Simulation summary

[r²SCAN+rVV10] rhombohedral YBiTe3 (R3m, no. 160): cell volume per atom = 34.5 Å³/atom
[r²SCANh] scheelite-type ScVO4 (I41/a, no. 88): cell volume per atom = 10.3 Å³/atom; vs lab value: ScVO4 (I41/amd): volume 11.72 Å³/atom (diffraction)
[r²SCANh] rhombohedral Ca3FeO6 (R-3, no. 148): cell volume per atom = 13.1 Å³/atom
[DFT (r2SCAN)] full-Heusler ScCo2Sn: cell volume per atom = 15.0 Å³/atom; vs lab value: volume 14.81 Å³/atom (diffraction)
[r²SCAN+rVV10] rhombohedral ordered ScSe0.25S0.75 (R-3m, no. 166): cell volume per atom = 18.2 Å³/atom
[hybrid DFT (HSE06)] columbite-type CaNb2O6: cell volume per atom = 12.6 Å³/atom; vs lab value: volume 12.41 Å³/atom (diffraction)
[DFT (r2SCAN)] tetragonal Pd8PbH4 (I4/mmm, no. 139): cell volume per atom = 11.7 Å³/atom
[DFT (r2SCAN)] cubic CaAcZn2 (Fm-3m, no. 225): cell volume per atom = 27.4 Å³/atom
[r²SCAN+U] BiCoO3 (Pnma): cell volume per atom = 11.8 Å³/atom
[DFT (r2SCAN)] monoclinic CaSc4O6 (C2/m, no. 12): cell volume per atom = 12.1 Å³/atom
[DFT (r2SCAN)] cubic CaCu4Sn (F-43m, no. 216): cell volume per atom = 15.5 Å³/atom
[DFT (r2SCAN)] tetragonal CsLiMgS2 (I-4m2, no. 119): cell volume per atom = 24.9 Å³/atom
[r²SCAN+rVV10] orthorhombic BaPtAs2 (Cmcm, no. 63): cell volume per atom = 23.2 Å³/atom
[DFT (r2SCAN)] orthorhombic RbCaBr3 (Pnma, no. 62): cell volume per atom = 34.0 Å³/atom
[DFT (r2SCAN)] hexagonal SiP (P63/mmc, no. 194): cell volume per atom = 21.5 Å³/atom; vs lab value: SiP (Cmc21): volume 20.64 Å³/atom (293 K, diffraction)
[DFT (r2SCAN)] hexagonal La3Ni2Cu3 (P-62m, no. 189): cell volume per atom = 21.8 Å³/atom